Simulation summary

## W3Mo5N8 (P-3m1), -1% uniaxial strain along [1-100]
r2SCAN meta-GGA results
a: 2.830 Å
c: 23.02 Å
ρ_calc: 11.82 g/cm3
mean distance to the closest neighbouring atom: 2.149 Å
shortest W–neighbor distance in the first coordination shell: 2.118 Å
d_max from W to its first coordination shell: 2.243 Å

## HgZnSSe (R3m)
Stillinger-Weber (force field) results
lowest ω_opt(Γ) (< 0 if imaginary): 68.92 cm-1

## AuAgPd2In2 (P-6m2)
PET-OMat-S (machine-learned potential) results
shear modulus (VRH average): 13.05 GPa
E_Hill: 37.55 GPa
elastic stiffness c11: 145.4 GPa
elastic stiffness c12: 132.3 GPa
elastic stiffness c13: 52.54 GPa
elastic stiffness c33: 163.1 GPa

## ScGa2AlO6 (R3)
MACE-MPA-0 (machine-learned potential) results
elastic stiffness c44: 78.51 GPa
ν (Hill average): 0.300
polycrystalline longitudinal sound velocity: 7.748 km s⁻¹
aggregate shear-wave velocity VS: 4.140 km s⁻¹
θD from elastic constants: 637.1 K

## TiAlAs2 (P-4m2)
BLYP results
total magnetic moment per atom: 0.24 μ_B/atom

## Y2ScInN4 (Cm), +2% biaxial strain in the (001) plane
DFT (PBEsol) results
d_max from In to its first coordination shell: 2.559 Å
(001) out-of-plane strain: -1.598 %

## Sb4S3Se3, sheet
TPSS results
remark: doubtful: it includes the strain energy of another functional's geometry
enthalpy of formation: -0.26 eV/atom

## Mn3IrAl3Sn (P-6m2)
MACE-MPA-0 (machine-learned potential) results
volume: 14.5 A^3/atom

## BaSrHfTiO6 (P4/nmm)
SevenNet-0 (machine-learned potential) results
volume: 13.7 A^3/atom

## NbP (Pnma), +1.2% biaxial strain in the (100) plane
DFT (PBEsol) results
volume: 16.0 A^3/atom

## Ga5SbP4As2 (Cm), on the lattice of Ga5AlP4As2
revPBE+D3(BJ) results
D(E) averaged from about 0.4 eV below to about 0.4 eV above EF: 0.188 states/eV per atom

## PbSi5N8 (R-3m)
DFT (PBEsol) results
ρ_calc: 5.800 g/cm3
mean distance to the closest neighbouring atom: 1.856 Å
a: 5.652 Å
c: 14.27 Å
average nearest-neighbor distance at the 6-coordinate Pb site: 2.136 Å

## L12 Pt3Sn (Pm-3m), at 2.5 GPa
r2SCAN meta-GGA results
volume: 16.2 A^3/atom
experimental value: Pt3Sn (Pm-3m) at ambient pressure: volume = 16.00 Å³/atom (diffraction)

## RuCoPt2Si8 (P2/m)
PET-OMat-S (machine-learned potential) results
volume: 15.1 A^3/atom

## rutile SnO2 (P42/mnm)
rigid-ion Morse (force field) results
remark: without LO-TO splitting
ω_max(Γ): 857 cm-1
experimental value: highest zone-centre phonon = 782 cm⁻¹ (rutile, single crystal, B2g, Raman active)

## CdHgSeTe (R3m), +1% uniaxial strain along [0001]
r2SCAN meta-GGA results
volume: 32.4 A^3/atom

## HgPbSSe (P3m1)
DFT (PBE) results
remark: doubtful: the gap is so narrow that the bands may be inverted
harmonic average of the effective mass of holes over crystal directions: 0.744 m_e

## Sc2Pt3Si2 (Pbam), +0.75% biaxial strain in the (010) plane
DFT (PBE) results
volume: 16.5 A^3/atom
experimental value: unstrained Sc2Pt3Si2 (Pbam): volume = 15.87 Å³/atom (298 K, diffraction)

## CoPt2Ni2Si4 (P3m1), -1% uniaxial strain along [0001]
r2SCAN meta-GGA results
D(E) averaged from about 0.2 eV below to about 0.2 eV above EF: 0.455 states/eV per atom

## NiFePBr, sheet, +1.6% uniaxial strain in its plane, at right angles to a shortest lattice vector
PET-OMat-S (machine-learned potential) results
lowest ω_opt(Γ) (< 0 if imaginary): 92.54 cm-1

## TiSi2O6 (C2), +2% uniaxial strain along [010], other dimensions held
B3LYP results
calculated Eg: 6.38 eV

## GeSSe, sheet
DFT (PBE) results
remark: doubtful
electron affinity χ: 5.92 eV

## SnS2, sheet, +1% biaxial strain in its plane
PBE+D3 results
harmonic average of the effective mass of holes over crystal directions: 0.452 m_e

## cubic LaAlO3, +2% biaxial strain in the (001) plane, other dimensions held
DFT (PBE) results
remark: without LO-TO splitting
ω_max(Γ): 637 cm-1